Q: What does PBE give for B1 PbS (uniaxial [001] strain of -0.75%) (remark: without LO-TO splitting)?
A: The highest-frequency Γ mode without LO–TO splitting is 73 cm⁻¹.
Measurements on unstrained PbS (Fm-3m) find a highest zone-centre phonon of 65 cm⁻¹ (at 300 K).

Q: What does r²SCAN give for Cd$_{2}$ZnTe$_{3}$ in I$\bar{4}$m2, #119 (uniaxial [001] strain of -3%)?
A: The strain-induced change in total energy is 2.804 meV per atom and the stress along the uniaxial loading direction (positive for tension) is -0.842 GPa.

Q: What does PBEsol give for Au$_{3}$CuSn$_{4}$ in P$\bar{3}$m1, #164 (uniaxial [1$\bar{1}$00] strain of +0.8%)?
A: The strain averaged over the two transverse directions is -0.312 %.

Task: estimate the PET-MAD-S 1.6 (machine-learned potential) result for Zn$_{2}$Sn$_{2}$P$_{3}$As in C2, #5 (+2% (010) biaxial strain).
Answer: atomic volume 23.8 Å³/atom

Task: estimate the PET-MAD-S 1.6 (machine-learned potential) result for BCT-ZnO (+3% (001) biaxial strain).
Answer: strain-induced change in total energy 9.728 meV per atom and average in-plane normal stress (+ tensile, − compressive) 4.309 GPa

Q: What does PBE give for CuZnO$_{2}$ in P3m1, #156?
A: The C$_{13}$ is 93.12 GPa, the C$_{33}$ is 194.9 GPa, the C$_{44}$ is 24.94 GPa, the ν$_{VRH}$ is 0.385, the longitudinal sound velocity v$_{l}$ (polycrystalline) is 5.543 km s⁻¹ and the v$_{t}$ (polycrystal) is 2.397 km s⁻¹.

Q: What does PBEsol give for In$_{2}$Ga$_{3}$P$_{5}$ in C2, #5 (remark: doubtful: it includes the strain energy of another functional's geometry)?
A: The enthalpy of formation is -0.31 eV per atom.

Task: estimate the PBEsol result for SnGe$_{5}$N$_{8}$ in Pm, #6 (+1.2% (001) biaxial strain).
Answer: maximum first-shell bond length around nitrogen 2.029 Å and strain component in the direction normal to (001) -0.913 %

Q: What does r²SCAN give for BeHg$_{3}$Zn$_{2}$Te$_{6}$ in Cm, #8?
A: The mean first-shell distance ⟨R⟩ for the Te site is 2.711 Å.

Task: estimate the PBEsol result for GeSn2 in P-3m1 (at 1.5 GPa).
Answer: near-Fermi-level density of states (DOS, window half-width ≈ 0.2 eV) 0.102 states/eV per atom

Q: What does PBE+U give for Ba$_{3}$CrMn$_{2}$O$_{9}$ in R3m, #160?
A: The magnetic moment per atom is 0.13 μ_B/atom.

Task: estimate the PBE result for CuZr in Cm, #8.
Answer: cell parameter a 6.510 Å, length of lattice vector b 8.280 Å, cell parameter along the c axis 5.419 Å, crystal density 7.292 g/cc, average nearest-neighbor distance ⟨d$_{NN}$⟩ 2.656 Å and β (conventional cell) 105.2 °
In experiments on CuZr (amorphous), the density is 7.404 g/cm³.

Task: estimate the PBEsol result for berlinite (AlPO4) in P3121 (+1.6% biaxial strain in the (0001) plane, other dimensions held).
Answer: strain-induced change in total energy 0.716 meV per atom and average in-plane normal stress (+ tensile, − compressive) 0.967 GPa

Q: What does PBEsol give for SiGe in P6$_{3}$/mmc, #194?
A: The near-Fermi-level density of states (DOS, window half-width ≈ 0.2 eV) is 0.366 states/eV per atom, the average Fermi velocity is 11.02 10⁵ m/s, the G$_{H}$ is 28.65 GPa, the Young's modulus E in the Hill approximation is 77.04 GPa, the relative energy E$_{rel}$ (reference: Cm structure) is 258.8 meV per atom and the ν$_{VRH}$ is 0.344.

Task: estimate the HSE06 result for a sheet of GeSSe.
Answer: ionization energy 6.31 eV

Q: What does LDA give for SnGeSe$_{4}$ in P$\bar{3}$m1, #164 (uniaxial [0001] strain of +2.4%)?
A: The near-Fermi-level density of states (DOS, window half-width ≈ 0.2 eV) is 0.273 states/eV per atom, the strain-induced change in total energy is 0.832 meV per atom and the stress along the uniaxial loading direction (positive for tension) is 0.459 GPa.